Computed values

Within evGW0@r2SCAN, tetradymite (Bi2Te2S) (R-3m) (+3.38% shear strain between [1-100] and [0001]) is found to have a calculated bandgap energy of 0.73 eV. In experiments on unstrained Bi2Te2S (R-3m), the band gap is 0.22 eV (polycrystal, from the Seebeck coefficient against temperature).
Within SevenNet-l3i5 (machine-learned potential), tetragonal VAgBeO4 (I-4, #82) (remark: without LO-TO splitting) is found to have a highest Γ-point phonon frequency of 829 cm⁻¹.
Within PBEsol+D3, orthorhombic Ca2PF (Pmmn, #59) (biaxially strained by +3% in the (001) plane) is found to have a frequency of the lowest Γ-point optical mode (negative values denote imaginary frequencies) of 93.23 cm⁻¹.
monoclinic Ru4As6BiP (Cm, #8) was studied in LAK, where its effective mass of electrons equals 0.78 m₀.
Within AFQMC, rock-salt CaO (Fm-3m, #225) is found to have a bulk modulus of 118 GPa. When it is measured, the bulk modulus is 111 GPa (halite, static compression).
Within optB86b-vdW, tetragonal TaCo2Si3 (P-4m2, #115) is found to have a frequency of the lowest Γ-point optical mode (negative values denote imaginary frequencies) of 170.9 cm⁻¹.
Within DFT-HSE06, rhombohedral Ca2BaSi6 (R-3, #148) is found to have a calculated bandgap energy of 0.00 eV.
Within PBEsol+DMFT, SrMn2Bi2 (I4/mmm) (at 0.5 GPa) is found to have a largest local d moment surviving at long times in the paramagnet of 4.693 Bohr magnetons and an instantaneous d-shell moment (maximum over sites) of 4.729 Bohr magnetons.
Within rev-vdW-DF2, Nb3TiC2Ge2 (P3m1) is found to have a density of states within about 0.2 eV of the Fermi energy of 0.483 states/eV per atom.
Within rigid-ion Morse (force field), monoclinic Sn3CaBaO8 (Cm, #8) (remark: without LO-TO splitting) is found to have a highest Γ-point phonon frequency of 763 cm⁻¹.
Within r2SCAN+D3(BJ), monoclinic Bi3SbTe6 (Cm, #8) is found to have a crystal density of 7.220 g/cm3, an average nearest-neighbor distance of 3.062 Å, an a-axis length of 21.47 Å, a unit cell dimension b of 4.345 Å, a c-axis length of 7.519 Å and a lattice parameter β (conventional cell) of 96.70 °.
monoclinic Al2In6Sb5As3 (Cm, #8) was studied in DFT-r2SCAN, where its average volume per atom equals 31.0 Å^3/atom.
Within AM05, Ni10SnSi (C2/m) is found to have a density of states within about 0.4 eV of the Fermi energy of 1.276 states/eV per atom, a degree of spin polarisation around EF of -16.34 % and a largest atomic spin magnetic moment of 0.180 Bohr magnetons.
Within rVV10, rhombohedral PbBrI (R-3m, #166) (+2% (0001) biaxial strain, out-of-plane dimension fixed) is found to have a frequency of the lowest Γ-point optical mode (negative values denote imaginary frequencies) of 16.39 cm⁻¹.
Within vdW-DF2, 2H-TaTe2 is found to have a frequency of the lowest Γ-point optical mode (negative values denote imaginary frequencies) of 13.00 cm⁻¹.
Within DFT-r2SCAN, orthorhombic Zr2Hf2CN3 (Pmm2, #25) (in the unit cell of Hf2Ti2CN3) is found to have a room-temperature resistivity of 10.1 uOhm cm.
Mg2Zn3O5 (I-4m2) was studied in rigid-ion Morse (force field), where its elastic tensor component C44 equals 63.63 GPa, its Poisson's ratio (Hill) equals 0.385, its longitudinal wave velocity of the polycrystalline aggregate equals 6.366 km/s, its vt (polycrystal) equals 2.756 km/s and its elastic-constant Debye temperature TD equals 406.6 K.
trigonal VMoCr2N4 (P3m1, #156) was studied in PBEsol+DMFT, where its largest local d moment surviving at long times in the paramagnet equals 0.624 Bohr magnetons, its instantaneous d-shell moment (maximum over sites) equals 1.994 Bohr magnetons and its quasi-particle mass in units of the bare band mass equals 1.465.
tetragonal Ni2ReTi3 (P4/mmm, #123) was studied in DFT-r2SCAN, where its a-axis length equals 3.091 Å, its c-axis length equals 8.769 Å, its crystal density equals 8.861 g/cm3, its average nearest-neighbor distance equals 2.612 Å, its minimum first-shell coordination distance d_min of Ni equals 2.584 Å and its distance from nickel to the furthest atom in its first coordination sphere equals 3.091 Å.
Within DFT-r2SCAN, tetragonal SnAlCuTe4 (I-4, #82) is found to have a frequency of the lowest Γ-point optical mode (negative values denote imaginary frequencies) of 55.12 cm⁻¹.
Within DFT-PBEsol, hexagonal Pt3SrSi2 (P6/mmm, #191) (in the unit cell of SrPt3Ga2) is found to have a density of states within about 0.2 eV of the Fermi energy of 0.556 states/eV per atom.
rhombohedral Ga3AlMg2O8 (R-3m, #166) (under +4.5% shear between [11-20] and [1-100]) was studied in N12-SX, where its calculated direct band gap equals 5.655 eV, its energy relative to the unstrained structure equals 6.606 meV per atom and its τ equals 4.655 GPa.
orthorhombic GaCd2AgTe4 (Pmn21, #31) was studied in DFT-r2SCAN, where its effective mass of electrons equals 0.09 m₀.
orthorhombic CdMg4SSe4 (Imm2, #44) was studied in PET-OMAD-S (machine-learned potential), where its average volume per atom equals 25.8 Å^3/atom.